DFT results

## N-phase NbNaO3, uniaxially strained by +0.75% along [0001]
SevenNet-0 (machine-learned potential) results
volume per atom: 13 Å3/atom
measured: unstrained NbNaO3 (R3c): volume = 11.93 Å³/atom (84 K, diffraction)

## Pd3PtSiGe3 (space group #6), ε_biax = +1% in the (001) plane
DFT (PBE) results
volume per atom: 16 Å3/atom